First-principles data

Crystal  Space group  System  Theory  Remark  Result  lab value
Al6InCd2Sr3Sb3  P31m, trigonal  -  DFT (PBEsol)  -  electronic density of states near the Fermi level (within about 0.4 eV) 0.323 states/eV per atom  -
ordered NbWS1.5Se2.5  P3m1, trigonal  neutral point defect V_S (site 3 of 3), 36-atom supercell, elemental reference states  PET-MAD-S 1.6 (machine-learned potential)  doubtful: it includes the strain energy of another functional's geometry  defect formation energy 2.99 eV  -
rock-salt RbH  Fm-3m  (110) surface, 16.8 Å film  PBE+D4  -  surface energy σ 0.33 J/m^2  -
AlN  F-43m  (110) surface, 9.3 Å film  PBE+D3  -  calculated minimum direct band gap 2.968 eV  AlN (F-43m): smallest direct gap = 5.93 eV (film, spectroscopic ellipsometry)
1T-Nb2CS2  P-3m1  sheet, 3 layers  PBE+rVV10L  -  E_vac − E_F 5.54 eV  -
AlNbTiC  P-6m2, hexagonal  point defect Cd_Al (next to 6 Al and 6 Nb), 1 out of 8  r2SCAN meta-GGA  -  lattice constant a 3.077 Å; length of lattice vector c 13.97 Å; average of the 12 shortest interatomic distances from the doping site 3.003 Å; relative change in volume per atom 1.145 %  -
Sn5Ge4Si  Cm  In substituting for Sn (site 3 of 5), 1 in 15  DFT (PBEsol)  -  lattice constant a 7.409 Å; b lattice parameter 4.279 Å; length of lattice vector c 17.97 Å; average of the 4 shortest interatomic distances from the doping site 2.748 Å; relative change in volume per atom -0.440 %  -
InGaAl2N4  R3m  Zn substituting for In, 1 in 4  DFT (PBE)  doubtful  substitution energy 0.21 eV  -
orthorhombic ZnGeN2  Pna21  (100) surface, 10.9 Å film  DFT (PBEsol)  -  calculated minimum direct band gap 1.066 eV  bulk ZnGeN2 (Pna21): band gap = 3.2 eV
RbO3Cl  R3m, rhombohedral  -  DFT (PBE)  -  cell volume per atom 19.6 Å3/atom  volume = 17.51 Å³/atom (diffraction)
Al2Cl5F  I4/mmm, tetragonal  -  vdW-DF-cx  doubtful: it includes the strain energy of another functional's geometry  E_form -1.65 eV/atom  -
SnZrHf2O8  I-42m, tetragonal  -  MACE-MPA-0 (machine-learned potential)  doubtful: the cell and its end members may not have kept one structure  mixing energy relative to Hf3ZrO8 and ZrSn3O8 in the I-42m structure -0.049 meV per atom  -